Within r²SCAN, lithium calcium borate (LiCaBO3) (space group P-6c2) is found to have an atomic volume of 11.4 A^3/atom. In the lab, LiCaBO3 (Pbca) shows a volume of 10.30 Å³/atom (diffraction).